| Compound | Space group | Case | Functional | Remark | Result | expt. |
|---|---|---|---|---|---|---|
| orthorhombic SnSe | Pnma | ultrathin sheet, 3L | rev-vdW-DF2 | - | EA 3.83 eV | SnSe (orthorhombic (GeS-type, Pnma)): electron affinity = 4.03 eV ((100) face, photoemission plus optical absorption) |
| GeSb2Se2Te2 | R3m | - | rev-vdW-DF2 | - | ΔHf -0.15 eV atom⁻¹ | - |
| TiHf2N3 | P-3m1 | - | PBEsol | - | near-Fermi-level density of states (DOS, window half-width ≈ 0.4 eV) 0.331 states/eV per atom | - |
| MoHfN2 (11-20) | P-6m2 | thickness t = 3.6 Å | PBEsol | - | surface energy 1.63 J/m^2 | - |
| TaTiTe4 | P-3m1 | - | rev-vdW-DF2 | - | a-axis lattice constant 3.712 Å; lattice constant c 13.36 Å | - |
| Hf4Ni7Ge6 | Im-3m | Pd substituting for Ni (6-fold site), 14.3% Pd | MS2 | - | near-Fermi-level density of states (DOS, window half-width ≈ 0.4 eV) 0.726 states/eV per atom | - |
| YBiO3 (11-20) | P3m1 | thickness t = 3.8 Å | PBE | - | surface energy 0.44 J/m^2 | - |
| HfSn3S8 | P-3m1 | sheet, 3 layers | r2SCAN+D3(BJ) | - | computed electronic band gap 1.17 eV | - |
| FeSi-type OsSi | P213 | - | HSEsol | - | computed electronic band gap 1.14 eV | band gap = 0.34 eV (cubic FeSi type, 300 K) |
| Ge3Sc2Se3Te3 | P-1 | S at the Se position (SSe) (6-fold site), 1 out of 9 | PBEsol | - | substitution energy E_sub -0.07 eV | - |
| MoPt2 | Immm | - | PET-OMAD-S (machine-learned potential) | - | ΔHf -0.40 eV atom⁻¹ | - |
| Al3NbTi2 | P-3m1 | - | PBEsol | without LO-TO splitting | highest phonon wavenumber at q = 0 (without LO–TO splitting) 345 cm^-1 | - |
| AlGaO3 | R-3 | - | PBE | - | computed largest gap near EF 4.079 eV; computed E_LUMO − E_HOMO 4.079 eV | AlGaO3 (alloy, R-3c): band gap = 6.45 eV (film, XPS energy-loss onset) |
| ZnMgCs2F6 | Fm-3m | - | r2SCAN | - | computed electronic band gap 6.45 eV | - |
| Cd2GeSiO6 | R3 | Sb at the Si position (SbSi), 1 out of 4 | PBEsol | - | substitution energy E_sub 4.82 eV | - |
| Sn2Au3Ni3 | R-3m | Zn at the Au position (ZnAu) (8-fold site), 16.7% Zn doping | PBEsol | - | near-Fermi-level density of states (DOS, window half-width ≈ 0.4 eV) 0.461 states/eV per atom | - |
| TaNbTe4Se4 | P2 | - | r2SCAN | - | ΔHf -0.45 eV atom⁻¹ | - |
| alpha-SnO | P4/nmm | sheet, 3 layers | PBE+D3 | - | ionization potential (IP) 4.27 eV | SnO (P4/nmm): ionisation energy = 4.65 eV (film, p-type, measured in air, photoelectron spectroscopy in air) |
| Co3Ni3P4 | Pmm2 | - | PBE | - | ΔHf -0.51 eV atom⁻¹ | - |
| Hg2Zn2S3Se | Pmm2 | - | PBE | - | ΔHf -0.44 eV atom⁻¹ | - |
| black As | - | ultrathin sheet, 1-layer slab | LDA | - | EA 4.13 eV | - |
| PdNiGe | P3m1 | (11-20) surface, 4.1 Å film | PET-OMat-S (machine-learned potential) | - | surface energy 1.11 J/m^2 | - |
| fluorite CdF2 | Fm-3m | (110) surface, 9.5 Å film | PBEsol | - | mean NN distance 2.287 Å; geometric slab thickness excluding atomic radii 7.680 Å; minimum interatomic distance 2.247 Å | - |
| HfIr3 | - | (111) film, about 9 Å thick | LDA | - | electron work function 5.13 eV | - |